DFT results

[rev-vdW-DF2] GaN [P63/mmc] (remark: doubtful): direction-averaged hole mass m_h (harmonic mean) = 1.657 m_e [observed: GaN (P63mc): hole mass = 0.6 m_e (300 K)]
[SevenNet-l3i5 (machine-learned potential)] PdCo5 [P-6m2]: E_form = 0.0 eV per atom
[LDA] Li3P [P6/mmm]: lowest ω_opt(Γ) (< 0 if imaginary) = 52.21 cm⁻¹
[HSE06@PBE] WMoSe4, sheet: EA = 3.3 eV
[TPSS] TaVSe5 [I4mm]: DOS within ~0.2 eV of E_F = 0.650 states/eV per atom
[r²SCAN+rVV10] TaN [P63/mmc]: DOS within ~0.2 eV of E_F = 0.146 states/eV per atom
[LDA] Ba2BiNbO6 [P4/mmm] (remark: doubtful: it includes the strain energy of another functional's geometry): E_form = -2.7 eV per atom
[SevenNet-0 (machine-learned potential)] anticotunnite cesium selenide, input space group Pnma, No. 62: ΔE (vs. Fdd2 phase) = -61.58 meV/atom
[vdW-DF-C09] Fe4CoNi [Pm] (remark: doubtful: it includes the strain energy of another functional's geometry): E_form = 0.0 eV per atom
[PBE] Hg5Zn3S7Se [P3m1], (11-20)-plane biaxial strain: -1%: ε_zz (z normal to the (11-20) plane) = 1.134 %
[PBEsol] gallium phosphide (GaP) (remark: without LO-TO splitting): ω_max(Γ) = 356 cm⁻¹ [observed: highest zone-centre phonon = 364.8 cm⁻¹ (far-infrared ellipsometry)]
[PBE] GeIn2STe3, sheet: vacuum work function = 4.9 eV
[PET-OMat-S (machine-learned potential)] EuNaInHg [P4/nmm]: lowest ω_opt(Γ) (< 0 if imaginary) = 14.72 cm⁻¹
[PBEsol] Cu3Zn2Al5 [Cm], +1.2% uniaxial strain parallel to [001]: longest center-to-vertex distance in the Zn coordination polyhedron = 2.787 Å, mean strain normal to the load axis = -0.434 %
[r2SCAN] ZrMoCN [P-3m1] (remark: doubtful: it includes the strain energy of another functional's geometry): E_form = -0.5 eV per atom
[PET-OMat-S (machine-learned potential)] MnN [P63mc]: E_form = -0.3 eV per atom